Simulation summary

## Ge2MgSSe2 in #164
SCAN+rVV10 results
volume: 20.8 Å³/atom

## brannerite-type ZnV2O6
r2SCAN results
volume: 11.0 Å³/atom
expt.: ZnV2O6 (C2): volume 11.07 Å³/atom (diffraction)

## La2CoAuC in #123
MACE-MPA-0 (machine-learned potential) results
volume: 20.8 Å³/atom

## FeGa3 in P42/mnm, -1.5% uniaxial strain along [100]
r2SCAN results
volume: 15.4 Å³/atom
expt.: unstrained FeGa3 (P42/mnm): volume 16.07 Å³/atom (diffraction)